Calculated properties

Q: What does PBEsol+D3(BJ) give for In3TeS2 [C2/m]?
A: The formation energy is -0.49 eV per atom.

Q: What does non-SCC DFTB (tight binding) give for BN [F-43m] (shear strain of +2.25% between the [110] and [001] directions) (remark: without LO-TO splitting)?
A: The highest Γ-point phonon frequency is 925 1/cm.
In the lab, unstrained BN (zinc blende (cubic), F-43m) shows a highest zone-centre phonon of 1056 cm⁻¹ (Raman scattering).

Q: What does HISS+SOC give for Cd3HgZn2Te6 [P3m1]?
A: The c13 is 28.96 GPa, the c33 is 82.61 GPa, the c44 is 16.50 GPa, the VRH Poisson's ratio is 0.319, the aggregate compressional wave velocity V_P is 3.398 km s⁻¹ and the S-wave velocity of the polycrystalline material is 1.752 km s⁻¹.

Task: estimate the rev-vdW-DF2 result for BaSrPt2Ge6 [Amm2] (uniaxial strain ε = -1.5% along [001]).
Answer: volume 22.0 A^3/atom

Q: What does WC give for MgLa2GeO6 [R-3]?
A: The calculated minimum direct band gap is 4.494 eV.

Q: What does HSEsol give for BiNO2F6 [Cmmm] (at 3 GPa)?
A: The calculated minimum direct band gap is 5.238 eV.

Task: estimate the HSE06 result for IrInO4 [I4_1md].
Answer: calculated electronic band gap 0.00 eV

Task: estimate the r2SCAN+rVV10 result for Ti3Se [Cmcm].
Answer: average DOS within approximately ±0.2 eV of the Fermi level 0.688 states/eV per atom

Q: What does WC give for Mg6HfO8 [Fm-3m]?
A: The calculated electronic band gap is 4.34 eV.

Q: What does PET-MAD-S 1.6 (machine-learned potential) give for Pb3SnTe4 [C2/m]?
A: The shear modulus (VRH average) is 20.49 GPa, the VRH Young's modulus is 52.22 GPa, the VRH Poisson's ratio is 0.275, the aggregate compressional wave velocity V_P is 2.959 km s⁻¹, the S-wave velocity of the polycrystalline material is 1.650 km s⁻¹ and the Debye temperature Θ_D from the average sound velocity is 168.0 K.

Q: What does r2SCAN+D3(BJ) give for SiBiSe3 [R-3]?
A: The lowest ω_opt(Γ) (< 0 if imaginary) is 31.18 1/cm.

Task: estimate the OFR2 result for GaBAsSb [Pmm2] (at 6 GPa).
Answer: volume 19.1 A^3/atom